In experiments on RbSbS2 (P-1), a = 6.473, b = 6.473 Å (experimental cell quoted from the ICSD, on the paper's own axes). When RbSbS2 [P-1] is calculated with r2SCAN, the a-axis length is 6.595 Å, the unit-cell parameter b is 6.610 Å and the c-axis length is 12.08 Å. When Pd on the Cu site (Pd_Cu) in Zr2CuP [Amm2] (1 in 7) is calculated with r2SCAN, the a-axis length is 3.690 Å, the unit-cell parameter b is 3.721 Å, the c-axis length is 10.05 Å, the average bond length at the dopant site (2 nearest neighbors) is 2.440 Å and the ΔV_atom/V_atom is 0.939 %.